Simulation summary

LiAuAt2 [P3m1] was studied in PET-MAD-S 1.6 (machine-learned potential), where its volume equals 37.5 Å³/atom.

ordered Al0.8Ga0.2N [R-3m] was studied in HSE06, where its volume equals 8.4 Å³/atom.

MgY2Au [P4/mmm] was studied in LAK, where its volume equals 25.8 Å³/atom.

Experimentally, Nb1 Rh3 (Pm-3m) has a volume of 14.43 Å³/atom (diffraction). Nb1 Rh3 [Pm-3m] was studied in optPBE-vdW, where its volume equals 14.8 Å³/atom.

Within r²SCAN, Al1 K1 Te2 [C2] is found to have a volume of 42.9 Å³/atom.

Within GGA-PBEsol, VPt5 [Cmmm] is found to have a volume of 14.6 Å³/atom.

Hg1 Mg2 Se1 Te2 [Cm] was studied in GGA-PBEsol, where its volume equals 31.3 Å³/atom.

Within optB88-vdW, Ag1 Pt1 Ta6 [Pm-3] is found to have a volume of 17.7 Å³/atom.

Experiment gives Al4CO4 (Cmc21) a volume of 12.46 Å³/atom (diffraction). Within GGA-PBEsol, Al4CO4 [Cmc21] is found to have a volume of 12.5 Å³/atom.

Au7 Ni1 [Fm-3m] was studied in r²SCAN, where its volume equals 16.7 Å³/atom.

Al3 Co1 Ir2 [P4/mmm] was studied in HISS, where its volume equals 12.7 Å³/atom.

Co1 Rh2 Ti3 [P4/mmm] was studied in PET-OMat-S (machine-learned potential), where its volume equals 14.4 Å³/atom.

GePb8C [R3m] was studied in r2SCAN+rVV10, where its volume equals 34.2 Å³/atom.

In experiments on SrO (Fm-3m), the volume is 17.18 Å³/atom (diffraction). SrO (strontium monoxide) [P6_3/mmc] (initially wurtzite) was studied in r2SCAN0, where its volume equals 20.1 Å³/atom.

Within TM, ordered Mg0.5Zn0.5S [R3m] (-3% equibiaxial strain in (0001)) is found to have a volume of 20.0 Å³/atom.

Within GGA-PBEsol, Ba4 I4 S3 Se1 [C2] is found to have a volume of 35.6 Å³/atom.